CuZnInSe3 (Cm) / PBEsol / volume 23.6 Å³ per atom
C29H23OP (Cc), under 1 GPa pressure / r2SCAN+D3(BJ) (remark: doubtful: the cell isn't fully relaxed) / volume 9.2 Å³ per atom [experiment: C29H23OP (Cc) at ambient pressure: volume 10.57 Å³/atom (273 K, diffraction)]
Cd5MgSe4Te2 (P3m1), +0.8% uniaxial strain along [11-20] / PET-OMAD-S (machine-learned potential) / volume 29.9 Å³ per atom
Mn2Au3 (I4/mmm), +3% biaxial strain in the (001) plane / rSCAN / volume 17.1 Å³ per atom
TiNi5 (C2/m) / PBEsol / volume 11.0 Å³ per atom
CdCu7O8 (P3m1) / r²SCAN / volume 11.7 Å³ per atom
Ba6Ni5O15 (R32) / BEEF-vdW / volume 14.5 Å³ per atom
FeCo3B4 (Pm) / PBEsol / volume 7.6 Å³ per atom
TiV3C3 (R3m) / GFN1-xTB (tight binding) / volume 9.8 Å³ per atom
Ag3Cd (Pm-3m) / LDA / volume 16.6 Å³ per atom
Ir3Pt2Al5 (P4/mmm), under biaxial strain of +1% in the (001) plane / MACE-MPA-0 (machine-learned potential) / volume 14.1 Å³ per atom
VPt4Si5 (P3m1), under biaxial strain of +0.8% in the (0001) plane / SCAN+rVV10 / volume 15.8 Å³ per atom
Ga4Al3N3As4 (Imm2), under biaxial strain of +1% in the (010) plane / PET-OMat-S (machine-learned potential) / volume 17.7 Å³ per atom
ordered Cd0.75Zn0.25S (R-3m), under 4 GPa pressure / r²SCAN / volume 18.5 Å³ per atom
SrLaVO4 (I4mm) / PBEsol / volume 13.1 Å³ per atom
Ba2In7Sn (P-4m2), under 1 GPa pressure / PET-OMat-S (machine-learned potential) / volume 30.8 Å³ per atom